Calculated properties

| formula | space group | method | V/N [A^3/atom] | expt. |
|---|---|---|---|---|
| NaTl2InF6 | Fm-3m, cubic | r2SCAN | 16.2 | - |
| Hg2Ge2As3P | C2, monoclinic | HSE06 | 24.6 | - |
| YCu2O4 | C2/c, monoclinic | r²SCAN+U | 10.9 | - |
| ScFe4Ge2 | P42/mnm, tetragonal | r2SCAN | 14.2 | - |
| AuScS2 | R-3m | r2SCAN | 22.8 | - |
| NbVCo | Amm2 | PBEsol | 13.4 | - |
| In2AlP3 | I-4m2, tetragonal | r2SCAN | 23.9 | - |
| Ag3SbSe2S2 | C2 | r²SCAN+rVV10 | 24.3 | - |
| Ca2ZnGa3 | Cm, monoclinic | r2SCAN | 20.8 | - |
| Ti2VO4 | C2/c, monoclinic | r²SCAN+U | 11.3 | - |
| Ba2Ca(PO4)2 | C2/m, monoclinic | r2SCAN | 17.1 | - |
| C7H4OClF | P21/c, monoclinic | HSE06+D3 | 11.9 | - |
| Y2WO6 | P212121 | r2SCAN | 13.0 | volume = 13.01 Å³/atom (diffraction) |
| Fe7Si4O16 | P21/c, monoclinic | r²SCAN+U | 11.0 | - |
| PbAl2O(BO3)2 | R32, rhombohedral | r2SCAN | 14.2 | - |
| Mg2ZnN2 | I4/mmm, tetragonal | r2SCAN | 11.9 | - |
| HfAl4C4 | P-3m1, trigonal | r2SCAN | 11.7 | - |
| Cu6NbO8 | I422, tetragonal | r2SCAN | 12.7 | - |
| Ag2ZnSnS4 | I-42m | r²SCAN+rVV10 | 22.6 | - |
| holmium orthoferrite (HoFeO3) | - | r2SCAN | 11.1 | volume = 11.22 Å³/atom (diffraction) |
| Cu3ScSe3 | R-3 | r2SCAN | 18.5 | - |
| rhombohedral aluminum carbide | R-3m, rhombohedral | r²SCAN+rVV10 | 11.4 | volume = 11.42 Å³/atom (diffraction) |
| La2Si3O9 | P63/m | r²SCAN+rVV10 | 14.2 | - |
| HfV2O6 | P42/mnm, tetragonal | r²SCAN+U | 10.7 | - |